trigonal ordered Si₁.₅Ge₀.₅C [P3m1, #156] by rev-vdW-DF2 => mean density of states in a window of roughly ±0.4 eV centred on E_F 0.225 states/eV per atom
hexagonal ordered Al₀.₅In₀.₅ [P-6m2, #187] by PBE+D3 (remark: doubtful) => average Fermi velocity 15.46 10⁵ m/s
tetragonal RuCoAl₂ [I4/mmm, #139], uniaxial [100] strain of +2% by SCAN => strain energy per atom 5.035 meV per atom, uniaxial stress (tension positive) 6.690 GPa
monoclinic VCuBr₂F [P2/m, #10] by r²SCAN => cell length a 4.023 Å, b lattice parameter 3.646 Å, c 7.162 Å, mass per unit volume 4.762 g/cc, mean nearest-neighbour distance 2.333 Å, β angle of the conventional unit cell 103.2 °
gallium mononitride (GaN), isolated sheet by DFT-LDA => IP 5.63 eV
cubic MnCo₃ [Pm-3m, #221], with the lattice vectors of MnZn₃ by LDA (VWN) => mean density of states in a window of roughly ±0.2 eV centred on E_F 1.847 states/eV per atom, average Fermi velocity 2.144 10⁵ m/s, degree of spin polarisation around E_F -45.42 %, largest local magnetic moment (spin contribution) 3.076 μB; vs experiment: unstrained Co0.75Mn0.25 (alloy, Fm-3m): ordered moment 0.6 μB (for Co, average moment)
hexagonal lanthanum(III) oxide [P-3m1, #164], under biaxial strain of -1.6% in the (0001) plane by PET-OMAD-S (machine-learned potential) (remark: doubtful: it relaxed to a cell whose proportions differ from the given one's by over 8%) => average volume per atom 15.7 Å^3/atom; vs experiment: unstrained La2O3 (Ia-3): volume 18.62 Å³/atom (diffraction)
α-tin(II) oxide by PBE+D3 => min. optical phonon freq. at Γ (imag. as negative) 100.1 cm⁻¹
cubic indium monophosphide [F-43m, #216], under biaxial strain of +3% in the (001) plane by Vashishta (force field) (remark: without LO-TO splitting) => top zone-centre optical mode 299 cm⁻¹; vs experiment: InP (F-43m): highest zone-centre phonon 304 cm⁻¹ (at room temperature, by Raman scattering, on a single crystal)
cubic GeCo [Pm-3m, #221], alternating spin-up and spin-down (001) planes by GGA-PBEsol => magnetization M 0.00 μ_B/atom
L10 TiGa by WC => mean density of states in a window of roughly ±0.2 eV centred on E_F 0.715 states/eV per atom, average Fermi velocity 4.154 10⁵ m/s, G_VRH 72.80 GPa, modulus of elasticity (Hill average) 182.6 GPa, elastic constant C11 209.8 GPa, elastic constant C12 66.37 GPa
trigonal K₁.₅Na₀.₅CrO₄, uniaxial [0001] strain of +1% by GGA-PBEsol => min. optical phonon freq. at Γ (imag. as negative) 16.50 cm⁻¹, mean electronic dielectric constant ε_∞ 2.840, direction-averaged n(0) 1.685, birefringence (n_e − n_o) 0.009; vs experiment: unstrained K1.5Na0.5CrO4 (hexagonal, P-3m1): refractive index 1.7278 (at 589 nm, in the basal plane)